Computed values

Formula  Space group  Case  Functional  Remark  Result  observed
YInScAlN4  #8  -  HSE06  -  calculated bandgap energy 2.8 eV  -
LiGaGe  P63mc  -  LDA  doubtful  DOS within ~0.2 eV of EF 0.075 states/eV per atom  -
W  -  slab model of the (111) surface, approx. thickness 7 Å, Fe instead of the outermost W  optB86b-vdW  -  work function 4.6 eV  -
AsP  #5  2D form, thickness of 3 layers  PBE+D3  doubtful: the gap is so narrow that the bands may be crossed or inverted  calculated bandgap energy 0.1 eV  bulk P0.5As0.5 (alloy, Cmce): band gap 0.26 eV (absorption edge from polarised infrared reflection)
GaN  -  -  GLLB-SC  -  calculated bandgap energy 3.2 eV  band gap 3.45 eV (298 K, direct)
wurtzite InP  P63mc  (11-20) surface, 10.4 Å film  r²SCAN+SOC  -  VBM depth below vacuum 5.5 eV  InP (F-43m): ionisation energy 5.7 eV (photoemission threshold)
HfTa2Si6  #21  -  r²SCAN  -  DOS within ~0.2 eV of EF 0.196 states/eV per atom  -
InGa3Te4  I-42m  -  PET-MAD-S 1.6 (machine-learned potential)  -  V/N 30 Å³/atom  -
SnSSe  #186  arsenic dopant on a selenium site (As_Se), (0001) biaxial strain ε∥ = +0.75% (ordered-cell indexing), 1 of 8 sublattice sites  HSE06+D3(BJ)  -  calculated E_LUMO − E_HOMO 0.000 eV; maximum spin magnetic moment on a single atom 0.260 Bohr magnetons  -
MnBi2Te4  #166  -  r²SCAN+D3(BJ)  -  magnetic moment per atom 0.7 Bohr magnetons per atom  -
TaW2MoN4  #156  -  PBE  -  calculated bandgap energy 0.0 eV  -
SiO2  #140  -  rev-vdW-DF2  -  lattice constant a 5.656 angstrom; length of lattice vector c 4.744 angstrom  -
WZ AlAs  -  neutral oxygen in an interstitial position (O_i), supercell size: 36 atoms  PBEsol  -  maximum displacement of a host atom from its unrelaxed position 0.727 angstrom  -
Zr2Ni  I4/mcm  (101) surface, 6.0 Å film  PBE  doubtful: it includes the strain energy of another functional's geometry  surface formation energy 1.7 J m-2  -
InAlNSb  #160  -  PET-MAD-S 1.6 (machine-learned potential)  without LO-TO splitting  highest-frequency Γ mode without LO–TO splitting 683 cm^-1  -
AlIn2Ga3P6  #8  -  PET-MAD-S 1.6 (machine-learned potential)  -  G_VRH 40.74 GPa; Hill-averaged Young's modulus 102.7 GPa; maximum phonon frequency at Γ (simulation cell) 473.3 cm^-1; InGaP2–AlGaP2 mixing energy (Cm endmembers as reference) -1.437 meV/atom; polycrystalline Poisson's ratio ν (Hill average) 0.261; hardness (Vickers, empirical estimate) 6.151 GPa  -
hP12-WB2  P63/mmc  -  r²SCAN  -  lattice constant a 3.013 angstrom; length of lattice vector c 13.98 angstrom  a = 2.984, c = 13.886 Å (polycrystal, powder XRD)
HfWN2  #187  -  PET-OMat-S (machine-learned potential)  -  softest optical mode frequency at q = 0 (negative if unstable) 126.7 cm^-1  -
SO6I2  #15  2D form, thickness of 2 layers  LDA  -  VBM depth below vacuum 7.4 eV  -
Pt2GeSi(001) surface  #4  film 16.3 angstroms in thickness  PET-MAD-S 1.6 (machine-learned potential)  doubtful  surface formation energy 0.9 J m-2  -
InSe  #58  -  PBEsol  doubtful: the k-points may have missed a band edge, or a crossing of bands  calculated bandgap energy 0.4 eV  InSe (phase not stated): band gap 1.26 eV (direct)
Ni2SiO4  #227  antimony dopant on a silicon site (Sb_Si), on 1 of 4 sublattice sites  MS2  -  total magnetic moment per cell 15.04 Bohr magnetons; maximum spin magnetic moment on a single atom 1.657 Bohr magnetons  -
Al4AsP3  #215  -  GFN1-xTB (tight binding)  -  V/N 21 Å³/atom  -
Cd2ZnS2Se(11-20) surface  #156  film 4.1 angstroms in thickness  PBE  -  surface formation energy 0.2 J m-2  -